At the DFT-LDA level, InGaSb2 [P3m1] (remark: without LO-TO splitting) shows a highest phonon wavenumber at q = 0 (without LO–TO splitting) of 216 cm-1.
At the SevenNet-l3i5 (machine-learned potential) level, MgCo$_6$Ga$_6$ [P6/mmm, hexagonal] shows a bulk modulus B of 145 GPa.
According to DFT (PBE), Ag6NAs [P-6m2] has a density of electronic states g(E) within roughly 0.2 eV on either side of the Fermi level of 0.379 states/eV per atom.
At the HSE06@PBE level, Al$_4$P$_2$BiSb [Pmm2, orthorhombic] (remark: doubtful: the step to a band edge, which was taken from another method's bands, may not hold here) shows a calculated minimum vertical band gap of 0.867 eV.
At the r2SCAN meta-GGA level, La$_2$RuBiO$_6$ [Fm$\bar{3}$m, cubic] shows a calculated bandgap energy of 0.00 eV.
At the r2SCAN meta-GGA level, GeHf$_2$O$_6$ [C222, orthorhombic] (-1% biaxial strain parallel to (100)) shows an effective mass of electrons of 0.63 m_e.
At the SevenNet-l3i5 (machine-learned potential) level, Ni9GaAl2 [P4/mmm] (+2% uniaxial strain along [100]) shows a cell volume per atom of 11.4 Å³ per atom.
According to DFT (PBE), Ta$_2$V$_2$Ni$_2$B [I$\bar{4}$m2, tetragonal] has a cell volume per atom of 13.2 Å³ per atom.
At the DFT (PBEsol) level, TiSiO$_4$ [C2, monoclinic] (+2% biaxial strain parallel to (010)) shows a strain energy per atom of 1.730 meV per atom and a direction-averaged in-plane stress σ$_{ip}$ (positive for tension) of 1.120 GPa.
At the B3LYP level, ordered AlP$_{0.25}$Sb$_{0.5}$As$_{0.25}$ [Pmm2, orthorhombic] (external pressure of 4 GPa) shows a calculated bandgap energy of 1.92 eV.
According to DFT (PBEsol), MnP-type NiGe (uniaxially strained by +0.8% along [100]) has a cell volume per atom of 13.2 Å³ per atom. Experiment gives unstrained NiGe (Pnma) a volume of 13.40 Å³/atom (diffraction).
According to PET-OMAD-S (machine-learned potential), YGaInN$_3$ [Cm, monoclinic] has a wavenumber of the lowest-lying optical phonon at the Brillouin zone centre (negative if imaginary) of 105.4 cm-1.
At the r2SCAN meta-GGA level, CsMnTiF$_6$ [Imma, orthorhombic] shows a largest local magnetic moment (spin contribution) of 4.620 Bohr magnetons.
At the DFT (PBE) level, ordered Mg$_{0.8}$Cd$_{0.2}$O [R$\bar{3}$m, rhombohedral] (remark: doubtful) shows a hole effective mass (harmonic mean over directions) of 1.016 m_e.
According to DFT (PBEsol), ordered SnGe$_{1.5}$Si$_{0.5}$N$_4$ [Cm, monoclinic] (+1% biaxial strain parallel to (001)) has a maximum first-shell bond length around nitrogen of 2.140 Å and a strain perpendicular to the (001) plane of -0.410 %.
At the DFT (PBEsol) level, ordered SnS$_{1.25}$Se$_{0.75}$ [Cm, monoclinic] (remark: doubtful) shows a hole effective mass (harmonic mean over directions) of 0.549 m_e.